| Crystal | Symmetry | System | Theory | Volume [Å³/atom] | experimental value |
|---|---|---|---|---|---|
| NpPuB8 | Cmmm | - | DFT (r2SCAN) | 10.3 | - |
| rock-salt YbO | - | - | DFT-PBE | 14.0 | volume = 14.35 Å³/atom (diffraction) |
| Ca(OH)2 | Pmn2_1 | - | r2SCAN+rVV10 | 10.2 | Ca(OH)2 (P-3m1): volume = 10.96 Å³/atom (diffraction) |
| Rh3Sb4 | C2/m | - | DFT-PBE | 21.0 | - |
| ThRu4Sb12 | Im-3 | - | DFT (r2SCAN) | 23.8 | - |
| Mn3(CO3)2Br2 | P-3 | - | DFT-PBE | 20.5 | - |
| RbPbSb | P-4m2 | - | r2SCAN+rVV10 | 38.5 | - |
| NaVSe2 | R-3m | - | DFT (r2SCAN) | 21.0 | - |
| Tl3WO3F3 | R3 | - | r2SCAN+rVV10 | 17.8 | - |
| K2CrHCl4 | P4/mmm | - | r2SCAN+U | 24.6 | - |
| Na3LaBr6 | R3 | - | r2SCAN+rVV10 | 31.5 | - |
| MnF2 | Fm-3m | - | r2SCAN+U | 11.6 | MnF2 (P42/mnm): volume = 13.11 Å³/atom (diffraction) |
| α-BiBr | C2/m | - | r2SCAN+rVV10 | 34.6 | volume = 33.90 Å³/atom (diffraction) |
| ordered YGa0.5Al3.5 | C2/m | - | DFT (r2SCAN) | 18.8 | - |
| Sb2(NH3)NHCl12 | P1 | - | r2SCAN+D4 | 23.0 | - |
| Ac2HfTiO6 | P2_1/c | - | DFT (r2SCAN) | 14.1 | - |
| SbI3Cl8 | P-1 | - | r2SCAN+rVV10 | 31.1 | volume = 31.29 Å³/atom (diffraction) |
| MgNi2H4 | I4/mmm | - | DFT (r2SCAN) | 7.3 | - |
| Li3Ti4O9 | C2/m | - | DFT (r2SCAN) | 9.7 | - |
| NaRh4As3 | P4/mmm | no spin | DFT (r2SCAN) | 16.7 | - |
| Tl7Ga2Cl11 | P1 | - | DFT-PBE | 37.6 | - |
| WSBr4 | I4 | - | r2SCAN+rVV10 | 30.4 | WSBr4 (P21/c): volume = 29.21 Å³/atom (diffraction) |
| LaAc2O4Br | P4/mmm | - | r2SCAN+rVV10 | 20.9 | - |
| HfRe2B | Pnma | - | DFT (r2SCAN) | 13.7 | - |
| Mg3Mn2VO6 | C2/m | - | PBE+U | 10.3 | - |
| V4Mo2Ge3C3 | P-6m2 | - | DFT (r2SCAN) | 12.1 | - |
| ordered PIBr | P-1 | - | rev-vdW-DF2 | 33.2 | - |
| CaAu2 | Fd-3m | - | DFT-PBE | 21.8 | CaAu2 (Imma): volume = 21.88 Å³/atom (diffraction) |
| PbNiF6 | R-3 | - | DFT-PBE | 16.1 | volume = 13.71 Å³/atom (diffraction) |
| NiAlO2 | P6_3/mmc | - | DFT (r2SCAN) | 9.7 | - |
| EuPd2Sb2 | P4/nmm | - | DFT (r2SCAN) | 22.9 | - |
| SrCoI4 | I4_1/a | - | r2SCAN+U+rVV10 | 37.5 | - |